First-principles data

compound	space group	system	functional	remark	result	measured
chalcopyrite CuGaSe2	I-42d	W substituting for Cu, 1 in 10	r2SCAN+D3(BJ)-ATM	-	theoretical widest DOS gap near the Fermi level EF 0.289 eV; theoretical E_LUMO − E_HOMO 0.000 eV	undoped CuGaSe2 (I-42d): band gap = 1.63 eV
InZnAsSe	R3m, No. 160	Ga on the Zn site (GaZn), site fraction 1/7	hybrid DFT (HSE06)	-	theoretical widest DOS gap near the Fermi level EF 0.587 eV; theoretical E_LUMO − E_HOMO 0.000 eV	-
Li2PbGeSe4	I-42m	neutral Ge-on-Li antisite, 32-atom cell	DFT-LDA	-	theoretical widest DOS gap near the Fermi level EF 1.107 eV; theoretical E_LUMO − E_HOMO 0.000 eV	-
ordered CdSe₀.₅Te₀.₅	Pmm2, No. 25	neutral Cd monovacancy (VCd) (site 5 of 6), 24 atoms/cell	DFT (r2SCAN)	doubtful	theoretical widest DOS gap near the Fermi level EF 0.935 eV	-
cuprous aluminum tetrachloride	I-4, No. 82	Zn on the Al site (ZnAl), site fraction 1/5	hybrid DFT (HSE06)	doubtful: it relaxed to a cell whose proportions differ from the given one's by over 8%	theoretical widest DOS gap near the Fermi level EF 4.054 eV; theoretical E_LUMO − E_HOMO 0.107 eV; net spin magnetization integrated over the cell 1 Bohr magnetons; maximum site-projected spin moment 0.201 Bohr magnetons	undoped CuAlCl4 (P-42c): optical gap = 4.3 eV (powder, diffuse reflectance edge)
beta-indium monoselenide	P6₃/mmc, No. 194	Lu on the In site (LuIn), site fraction 1/16	HSE06+D3(BJ)	-	theoretical widest DOS gap near the Fermi level EF 1.062 eV; theoretical E_LUMO − E_HOMO 1.062 eV	InSe (P63/mmc): band gap = 1.34 eV (as the energy of the lowest free exciton, at 17 K, by optical absorption, on a single crystal)
Sc4S5Se	C2/m	-	hybrid DFT (HSE06)	-	theoretical widest DOS gap near the Fermi level EF 1.038 eV; theoretical E_LUMO − E_HOMO 1.038 eV	-
In4Ga4SSe7	Cm	-	HISS	-	theoretical widest DOS gap near the Fermi level EF 1.489 eV; theoretical E_LUMO − E_HOMO 1.489 eV	-
wurtzite-derived Mg₂PN₃	-	Y on the Mg site (YMg), site fraction 1/16	DFT (PBEsol)	doubtful: the moment doesn't fit the electron count, so bands are partly filled on this k-mesh	theoretical widest DOS gap near the Fermi level EF 3.246 eV; theoretical E_LUMO − E_HOMO 0.000 eV	undoped Mg2PN3 (Cmc21): band gap = 5.3 eV (powder, N K-edge X-ray emission and absorption spectroscopy)
Cs2SnZn2Te4	P-1	neutral Sn interstitial, 27-atom cell	hybrid DFT (HSE06)	-	theoretical widest DOS gap near the Fermi level EF 0.683 eV; theoretical E_LUMO − E_HOMO 0.683 eV	-
InGa6P5As2	R3m	neutral Ga vacancy (site 3 of 6), 42-atom cell	MS1	doubtful: the moment doesn't fit the electron count, so bands are partly filled on this k-mesh	theoretical widest DOS gap near the Fermi level EF 0.482 eV; theoretical E_LUMO − E_HOMO 0.000 eV	-
AlGa₆P₄As₃	Imm2, No. 44	Ge on the P site (GeP) (site 2 of 4), site fraction 1/8	hybrid DFT (HSE06)	-	theoretical widest DOS gap near the Fermi level EF 1.488 eV; theoretical E_LUMO − E_HOMO 0.000 eV	-